Computed values

## Bi2Te3 (C2/m)
optB86b-vdW results
ΔHf: -0.16 eV per atom
measured: Bi2Te3 (trigonal, R-3m): formation enthalpy -79 kJ/mol

## Co12 Mn5 Y2 (R-3m)
r²SCAN results
total magnetic moment per atom: 1.90 μB/atom

## N4 O1 Ti5 (Immm), wavelength: 633, thickness: 10
r2SCAN, from the optical spectrum results
ωp,intra: 7.23 eV

## Ca3YMn3O3(BO3)4 (Pm)
r2SCAN+U results
maximum local magnetic moment: 3.31 μB
volume magnetization μ0M: 0.49 T
energy advantage of parallel spin alignment over the best alternative arrangement: 1 meV per magnetic atom

## Er2Si4CN6 (P21/c)
DD-RSH-CAM results
remark: 4f levels left out
calculated energy band gap: 5.08 eV

## O3 Sn1 Zr1 (R-3)
HSE06+D3 results
volume per atom: 16.6 Å³ per atom

## Se2 Ta5 (I4/mmm)
rev-vdW-DF2 results
volume per atom: 18.8 Å³ per atom

## C4 Hf4 Zr1 (P-1)
r²SCAN results
a* minus b* in the CIE L*a*b* colour space: -1.6

## Ag1 Cd1 Cu1 Si1 Te4 (I-4), temperature: 600, bands: hse06, carriers: electrons, doping: 19
r2SCAN's bands fitted to HSE06's (with spin-orbit coupling) results
band gap used in the calculation (HSE06 with spin-orbit coupling): 1.25 eV

## Al6 O11 Sr2 (Pnnm)
r2SCAN+rVV10 results
B0: 127 GPa

## DyAsO₄ (dysprosium arsenate) (I4₁/amd)
r2SCANh results
remark: without LO-TO splitting
highest-frequency Γ mode without LO–TO splitting: 910 cm^-1
measured: highest zone-centre phonon 893 cm⁻¹ (polarised Raman)

## Ge1 P1 Y2 (Cmcm)
HSE06 results
remark: without scattering by electrons; metallic, and in good metals electrons carry most of the heat; the lattice part leaves out scattering by electrons, so may be too high
lattice thermal conductivity along the a axis at 300 K from the Boltzmann transport equation with HSE06: 13.67 W/m-K
HSE06 phonon thermal conductivity in the b direction at 300 K from Boltzmann transport theory: 4.42 W/m-K
lattice thermal conductivity along the c axis at 300 K (BTE, HSE06): 12.62 W/m-K
orientation-averaged phonon thermal conductivity at 300 K excluding phonon-isotope scattering (BTE with the HSE06 hybrid functional): 10.58 W/m-K
BTE-calculated κ_latt in the direction of easiest heat flow at 300 K (DFT-HSE06): 13.67 W/m-K

## P3 S1 Sc4 (Cmmm)
anisotropic Eliashberg theory in r2SCAN results
superconducting transition temperature from anisotropic Eliashberg theory in r2SCAN, including any correction for spin-orbit coupling: 0.0 K

## Al1 Cu1 Tm1 (P-62m)
r²SCAN results
intermediate principal plasma energy normalized to the largest: 0.79
solar absorption efficiency of a flat surface: 41 %
visible light transmittance of a film 10 nm thick: 24.5 %
localized surface plasmon resonance quality factor −ε1/ε2 at 555 nm: 0.05
555 nm reflectivity: 54 %
polarization contrast in reflectance at 555 nm: 1 points

## C1 O2 Sc3 (Immm)
r²SCAN results
density: 4.28 g/cm^3
energy relative to competing phases: -47 meV atom⁻¹
cohesive energy: 6.79 eV per atom
Fermi-level density of states: 0.22 per eV per atom

## Mg1 O4 Zn3 (Cm)
strained cells' levels (r2SCAN, without spin-orbit coupling) results
valence-band deformation potential: 1.4 eV